Calculated properties

compound  symmetry  case  functional  result  measured
Ge3SiO8  C2, No. 5  +1.6% (010) biaxial strain, out-of-plane dimension fixed  PBE  static dielectric constant 5  -
HfZrTi2Si4  Pmmm, No. 47  pressure: 3 GPa  PBEsol  volume 15 Å³ per atom  -
YScInN3  Cm, No. 8  -  PET-OMat-S (machine-learned potential)  shear modulus (Hill average) 100.9 GPa; Young's modulus (Hill average) 250.1 GPa; Poisson's ratio (Hill average) 0.239; longitudinal speed of sound in a polycrystal 6.936 km/s; transverse speed of sound in a polycrystal 4.061 km/s; elastic Debye temperature 568.0 K  -
HfWO5  Pm, No. 6  +1% (100) biaxial strain  PBE  energy relative to the unstrained cell 1.606 meV/atom; mean in-plane stress, positive in tension 2.067 GPa  -
Al3Ga2Sb3As2  R3m, No. 160  -  PBEsol  volume 27 Å³ per atom  -
Cs2LiSbI6  Fm-3m, No. 225  -1.5% (001) biaxial strain  SevenNet-0 (machine-learned potential)  lowest optical phonon at the zone centre (negative if imaginary) -71.54 cm⁻¹  -
Tl2Pb2FeO6  I4/mmm, No. 139  -  PBE  density of states within about 0.4 eV of the Fermi level 0.386 states/eV per atom; spin polarisation near the Fermi level -16.14 %; largest spin moment on one atom 2.590 μB  -
TiCoIrAl  Pmmm, No. 47  -  MACE-MPA-0 (machine-learned potential)  shear modulus (Hill average) 71.40 GPa; Young's modulus (Hill average) 192.8 GPa; Poisson's ratio (Hill average) 0.350; longitudinal speed of sound in a polycrystal 5.566 km/s; transverse speed of sound in a polycrystal 2.673 km/s; elastic Debye temperature 375.4 K  -
ilmenite-type ZnSiO3  R-3  -  r2SCAN  computed smallest direct gap 4.939 eV  -
LuSi2NbO8  I-4m2  -  PBEsol  static dielectric constant 14  -
BaCd2P2  P-3m1, No. 164  -0.8% (0001) biaxial strain  PET-OMat-S (machine-learned potential)  volume 26 Å³ per atom  -
Fe2PtPd  Pmm2  spins ferromagnetic  PBEsol  volume 13 Å³ per atom  -
Nb6Cr3Ni3C2  Imm2, No. 44  -  PBE  net magnetic moment 0.0 μB per atom  -
Sn2ZrPtS4Se4  -  2D sheet, +3% in-plane uniaxial strain perpendicular to the shortest lattice vector  r2SCAN  energy relative to the unstrained cell 7.594 meV/atom; uniaxial stress, positive in tension 2.013 N/m  -
Sc2Ge2Te5  P-3m1, No. 164  +1% strain applied along the [1-100] axis  LDA  computed band gap 0.6 eV  -
manganese(II) oxide (MnO)  R-3m, No. 166  -2% (0001) biaxial strain  PET-OMat-S (machine-learned potential)  volume 11 Å³ per atom  unstrained MnO (Fm-3m): volume 10.97 Å³/atom (diffraction)